First-principles data

Within BLYP, rhombohedral In₂Co₃Te₂ (R3̄m) (AFM stacking of FM (0001) layers) is found to have a net magnetization of 0.00 Bohr magnetons per atom. rhombohedral ordered In₀.₅Al₀.₅ (R3̄m) was studied in PBEsol, where its density of electronic states g(E) within roughly 0.2 eV on either side of the Fermi level equals 0.444 states/eV per atom and its Fermi velocity averaged over the Fermi surface equals 13.51 10⁵ m/s. Within PBEsol, an isolated sheet of V₂GeO₂ is found to have a calculated electronic band gap of 0.00 eV. Within PBEsol, tetragonal Ga₄Cu₄NiIr (P4mm) (uniaxial strain ∥ [001]: -1.5%) is found to have an a-axis length of 3.060 angstrom, a unit-cell parameter c of 13.69 angstrom, a crystallographic density Dx of 10.16 g/cm³, a mean NN distance of 2.533 angstrom, a min. Ga–1NN distance of 2.498 angstrom and a distance from gallium to the furthest atom in its first coordination sphere of 3.060 angstrom. orthorhombic ordered Hf₀.₂₅Ti₀.₇₅N (Cmmm) was studied in revTPSS, where its density of electronic states g(E) within roughly 0.2 eV on either side of the Fermi level equals 0.414 states/eV per atom. zinc-blende ZnS (F-43m) (+1% biaxial strain in the (001) plane) was studied in CHGNet 0.3.0 (machine-learned potential), where its lowest zone-centre optic mode frequency (negative when imaginary) equals 225.8 cm^-1. zincblende mercury telluride was studied in WC, where its formation energy from the elements equals -0.11 eV per atom. In experiments on it, the formation enthalpy is -33.9 kJ/mol (298 K). Within rigid-ion Morse (force field), orthorhombic SnZrO₄ (Cmmm) is found to have a volume per atom of 12.4 Å3/atom. monoclinic HfSnSiO₆ (P2) was studied in PBE, where its volume per atom equals 20.4 Å3/atom. Within SevenNet-0 (machine-learned potential), monoclinic ordered In₀.₅Ga₀.₅P₀.₂₅As₀.₇₅ (Cm) is found to have a formation energy from the elements of -0.27 eV per atom. orthorhombic CsNbO₃ (cesium niobate) (Amm2) was studied in rSCAN, where its direction-averaged hole mass mh (harmonic mean) equals 2.678 mₑ. Within optB88-vdW, 1T-tantalum diselenide (-1% equibiaxial strain in (0001)) is found to have a volume per atom of 22.4 Å3/atom. Measurements on unstrained TaSe2 (P63/mmc) find a volume of 21.58 Å³/atom (diffraction).